ZnFe2CrO6 (R3) by PBEsol → D(E) averaged from about 0.2 eV below to about 0.2 eV above EF 0.565 states/eV per atom, electron spin polarization in an energy window around EF -96.21 %, maximum spin magnetic moment on a single atom 3.613 μB
C16H4F6P2S2 (P-1) by LDA (remark: doubtful: it includes the strain energy of another functional's geometry) → formation energy from the elements -0.3 eV per atom
CaLa2Nb2O9 (I4/mmm) by LAK → electron effective mass m* 0.47 mₑ
HfZrN2 (C2/m) by PBEsol → atomic volume 12 A^3/atom
Ni2AgIn2 (P3m1) by PBEsol → atomic volume 17 A^3/atom
Pb2CdNSb (P4/mmm) by r2SCAN → calculated density 9.095 g/cc, nearest-neighbor distance averaged over all atoms 2.605 Å, a-axis lattice constant 5.297 Å
Na2MgSnS4 (I-42m) by PBEsol → Hill-averaged shear modulus GH 12.07 GPa, aggregate Young's modulus Y (VRH) 32.19 GPa, single-crystal elastic constant C11 44.05 GPa, single-crystal elastic constant C12 28.79 GPa, single-crystal elastic constant C13 10.22 GPa
TiCo2Sn (P4/mmm), under biaxial strain of -1% in the (001) plane by r2SCAN → lattice strain Δd/d0 of the (001) planes 0.755 %
C8H8Br4 (P21/c), P = 2 GPa by rVV10 → directionally averaged hole effective mass (harmonic mean) 1.298 mₑ
Hf2NbGa2 (P4/mbm) by HSE06 → atomic volume 18 A^3/atom
nickel molybdate (Cmcm), spin spiral with a rotation angle of 90° by rVV10+U → maximum spin magnetic moment on a single atom 1.819 μB, energy relative to the FM-initialized state -1.786 meV per Ni atom [experiment: NiMoO4 (C2/m): ordered moment 1.62 μB (for Ni, 1.5 K, neutron powder diffraction)]
samarium disulfide (Pbcm) by HSE06+D3(BJ) → D(E) averaged from about 0.4 eV below to about 0.4 eV above EF 0.368 states/eV per atom, electron spin polarization in an energy window around EF 41.07 %, maximum spin magnetic moment on a single atom 5.036 μB
GaBN2 (P3m1) by RPA@r2SCAN (remark: doubtful: it includes the strain energy of another functional's geometry) → formation energy from the elements -0.5 eV per atom
ScSb3Se4TeS (Pm) by HSE06+D3 → atomic volume 28 A^3/atom
Cs2LiYI6 (Fm-3m) by r2SCAN → formation energy from the elements -1.8 eV per atom
Ir4HgAl3 (P4/mmm) by MACE-MPA-0 (machine-learned potential) (remark: doubtful: it relaxed to a cell whose proportions differ from the given one's by over 8%; without LO-TO splitting) → ω_max(Γ) 336 cm-1